Calculated properties

When La3TiO6 [P-62m] is calculated with HSEsol, the calculated E_gap is 0.00 eV. We ran PBEsol on hafnium nickel silicide (Hf₃Ni₂Si₃) [No. 63] (-2% biaxial strain in the (001) plane) and found that its calculated E_gap is 0.00 eV. When Fe3Ag3Ga2 [Pmmm] (+2.25% shear strain between [010] and [001]) is calculated with PBE, the calculated E_gap is 0.00 eV. We ran HSE06@PBE on a sheet of InI and found that its calculated E_gap is 2.81 eV. When ordered Mg₀.₄Cd₀.₆O [No. 44] (on the lattice of Mg2Zn3O5) is calculated with r²SCAN, the calculated E_gap is 1.13 eV. We ran HSE06@PBE on GeSi₂N₄ [No. 9] and found that its calculated E_gap is 4.82 eV. When Sn3TiS5Se3 [P3m1] is calculated with optB88-vdW, the calculated E_gap is 0.36 eV. When geikielite (MgTiO₃) [No. 148] is calculated with PBEsol, the calculated E_gap is 3.53 eV. In experiments on it, the band gap is 3.7 eV (298 K). We ran GW (G0W0 from PBE) on NaBr [Fm-3m] (on the lattice of NaCl) and found that its calculated E_gap is 7.20 eV. Experiment gives unstrained NaBr (rock-salt, Fm-3m) a band gap of 7.5 eV (approximate). When Rb₂Mg₅Sn₃ intermetallic [No. 139] is calculated with PBEsol, the calculated E_gap is 0.00 eV. We ran GW (G0W0 from PBE) on GeSi7 [P-43m] (-1% uniaxial strain along [111]) and found that its calculated E_gap is 0.78 eV. We ran HSEsol on LaPbAlTiO₆ [No. 216] and found that its calculated E_gap is 3.81 eV. We ran PBE+D3(BJ) on SrCuO2 [Cmcm] (-1% biaxial strain in the (001) plane) and found that its calculated E_gap is 0.00 eV. In the lab, SrCuO2 (Cmcm) shows an optical gap of 1.42 eV (roughly, for light polarised along the Cu–O chains, at 300 K, by optical absorption and photoreflectance, on a single crystal). When chalcopyrite CuGaS₂ is calculated with PBEsol, the calculated E_gap is 0.63 eV. As measured, it has a band gap of 2.48 eV (chalcopyrite, polycrystal, 300 K, direct, photoacoustic spectroscopy). We ran GW (G0W0 from LDA) on InAlPAs [P3m1] and found that its calculated E_gap is 0.86 eV. When CaFCl [P4/nmm] is calculated with r²SCAN+D3(BJ), the calculated E_gap is 6.28 eV.